First-principles data

compound, space group, system, experimental value, theory, remark, result
AGSe, P-4m2, -, -, HSE06, -, magnetic moment per atom 0.00 μ_B/atom
LiMgIn, I4mm, "wavelength: 800, thickness: 10", -, "PBEsol, for the best-conducting or the mean polarisation", -, lowest plasmon energy for the electric field along the most conductive direction or averaged over directions 10.95 eV
Sb3AsO2S4, P-1, -, -, r2SCAN+D4, -, magnitude of the exchange splitting of the valence band edge 0.00 eV
Zr2ReAl, F-43m, -, -, r2SCAN, -, mean atomic volume 17.9 Å^3/atom
Pb2ZrTiO6, P4mm, -, -, HSE06, -, calculated minimum direct band gap 3.94 eV
Zr3Pb, Cmcm, -, "Zr3Pb (A15, Pm-3n): band gap = 0 eV (a metal, no gap)", r2SCAN, -, calculated band gap E_g 0.00 eV
Li2AgGe, R-3m, -, -, r2SCAN+rVV10, -, "largest principal plasma frequency 5.27 eV; plasma frequency anisotropy (ω_p,max − ω_p,min) 2.79 eV"
SrGa2Sb2O7, R32, -, -, r2SCAN, without LO-TO splitting, maximum zone-center phonon frequency (no LO-TO splitting) 888 cm⁻¹
Ra3Ga3NbSi2O14, P321, -, -, "an optimally tuned hybrid (PBE-based, with a spin-orbit correction)", -, calculated E_g^dir − E_g (optimally tuned hybrid) 0.00 eV
tetragonal sodium thiophosphate, P-42_1c, -, "band gap = 4.05 eV (powder, UV-vis diffuse reflectance)", DD-RSH-CAM, -, calculated band gap E_g 4.39 eV
Li2MoO4, Pmn21, -, -, "r2SCAN+rVV10, for one domain at 0 K", -, magnitude of the longitudinal piezoelectric coefficient d_33 along c 17.6 pC/N
Li8OF3, R-3m, "wavelength: 633, thickness: 10", -, "PBE, from the optical spectrum", -, "ω_p,intra 3.77 eV"
Cs2NaSbCl6 double perovskite, -, -, -, time-dependent LDA, -, main peak position of the TDDFT energy-loss function 20.3 eV
CuHgAlCl6, C2, -, -, r2SCAN+D4, -, mean atomic volume 25.5 Å^3/atom
Hf2InN, P6_3/mmc, -, -, r2SCAN+rVV10, -, mass density 12.17 g/cc; energy above the convex hull of competing phases -28 meV per atom; E_coh per atom 6.39 eV/atom; DOS at the Fermi level 0.36 per eV per atom
Zr2Zn, I4/mmm, -, -, r2SCAN, -, mean atomic volume 20.4 Å^3/atom
NaReN3, P1, -, -, PBEsol, -, magnetic moment per atom 0.00 μ_B/atom
NiAlSi, F-43m, -, -, r2SCAN, -, mass density 4.59 g/cc; E_coh per atom 4.83 eV/atom; DOS at the Fermi level 0.33 per eV per atom
Sr3Cu4, R-3m, -, -, "phonons alone in r2SCAN, at 300 K", -, r2SCAN electron mean free path at 300 K 16.2 nm
K4MgCr3O12, P-3, temperature: 300, -, Boltzmann equation in r2SCAN, -, "mean relative phonon linewidth at 300 K (BTE, r2SCAN) 23.9 %"
Hg3As2O6, P312, -, -, r2SCAN, -, formation energy per atom -0.91 eV/atom
Pb3(CN2)S2, C2/m, "gap: HSE06, wavelength: 589, thickness: 500", -, "an independent-particle absorption spectrum (r2SCAN+rVV10, shifted to HSE06's gap)", -, calculated absorption onset relative to the band gap 0.22 eV; index of refraction n for 589 nm light 3.32; Δn(589 nm) 0.555
NaSbSe2, C2/c, -, -, HSE06, -, formation energy per atom -0.71 eV/atom
Li4BaSb2, P6_3/mmc, "temperature: 600, bands: hse06, doping: 20", -, r2SCAN's bands fitted to HSE06's (with spin-orbit coupling), -, "E_g used (HSE06+SOC, < 0 for band overlap) 0.94 eV"